{"compound": "sodium lanthanum titanate", "space_group": "P4/mmm", "system": "ε_[110] = +1.6%, uniaxial", "method": "AM05", "calculated lowest direct band-gap energy E_dir [eV]": 2.079}
{"compound": "ordered Cd0.5Zn0.5S0.5Se0.5", "space_group": "R3m", "method": "HSE", "calculated lowest direct band-gap energy E_dir [eV]": 1.800, "experiment": "Cd0.5Zn0.5S0.5Se0.5 (wurtzite, P63mc): band gap = 2.43 eV (film, 300 K, optical transmission)"}
{"compound": "C3H6N8", "space_group": "P-1", "system": "pressure: 1 GPa", "method": "DD-RSH-CAM", "calculated lowest direct band-gap energy E_dir [eV]": 7.033}
{"compound": "ZnAg2Ba2O2Se2", "space_group": "I4/mmm", "method": "GGA-PBEsol", "calculated lowest direct band-gap energy E_dir [eV]": 0.363}
{"compound": "carbon diselenide", "space_group": "P4_2/mnm", "method": "HSE06+D3", "calculated lowest direct band-gap energy E_dir [eV]": 3.254, "stiffness matrix element C11 [GPa]": 2.78, "stiffness matrix element C12 [GPa]": 2.79, "stiffness matrix element C13 [GPa]": 2.48, "stiffness matrix element C33 [GPa]": 3.89, "stiffness matrix element C44 [GPa]": 0.91}
{"compound": "Al4ZnAs4S", "space_group": "R3m", "system": "-3.6% (0001) biaxial strain, out-of-plane dimension fixed", "method": "r²SCAN", "calculated lowest direct band-gap energy E_dir [eV]": 1.991}
{"compound": "C16H22Br6F2Sb2Sn", "space_group": "P-1", "method": "optB86b-vdW", "calculated lowest direct band-gap energy E_dir [eV]": 1.557}
{"compound": "BaIn2O4", "space_group": "P21/m", "system": "+1.6% biaxial strain in the (100) plane", "method": "GGA-PBEsol", "calculated lowest direct band-gap energy E_dir [eV]": 2.161, "experiment": "unstrained BaIn2O4 (monoclinic, P21/c): band gap = 2.8 eV (powder, diffuse reflectance)"}
{"compound": "ordered Cu2Zn0.5Hg0.5SnSe3Te", "space_group": "Cm", "system": "ε_[010] = -3%, uniaxial", "method": "HSE", "calculated lowest direct band-gap energy E_dir [eV]": 0.383}
{"compound": "ordered AlP0.2Sb0.8", "space_group": "I-4", "system": "pressure: 4.5 GPa", "method": "r2SCANh", "calculated lowest direct band-gap energy E_dir [eV]": 2.192}
{"compound": "cadmium metastannate", "space_group": "R32", "method": "HSE06@PBE", "calculated lowest direct band-gap energy E_dir [eV]": 2.128, "experiment": "CdSnO3 (Pnma): band gap = 3.0 eV (powder)"}
{"compound": "tetragonal yttrium niobate", "system": "-2% equibiaxial strain in (001)", "method": "HSE", "calculated lowest direct band-gap energy E_dir [eV]": 5.748, "median energy of optical excitations [eV]": 9.994, "experiment": "unstrained YNbO4 (monoclinic fergusonite, C2/c): band gap = 4.55 eV (powder, UV-vis diffuse reflectance)"}
{"compound": "Sr5N2Se2", "space_group": "C2/m", "method": "GGA-PBEsol", "calculated lowest direct band-gap energy E_dir [eV]": 0.846}
{"compound": "Sn2HfGeO8", "space_group": "Cmmm", "method": "DD-PBE0", "calculated lowest direct band-gap energy E_dir [eV]": 4.045}
{"compound": "MgPb5SeTe5", "space_group": "P3m1", "method": "TPSSh", "calculated lowest direct band-gap energy E_dir [eV]": 1.149}
{"compound": "moganite (silica)", "space_group": "C2/c", "system": "under uniaxial strain of +3% in the [100] direction, other dimensions fixed", "method": "r²SCAN", "calculated lowest direct band-gap energy E_dir [eV]": 6.637, "experiment": "unstrained SiO2 (P42/mnm): optical gap = 8.75 eV (single crystal, 290 K, optical absorption threshold)"}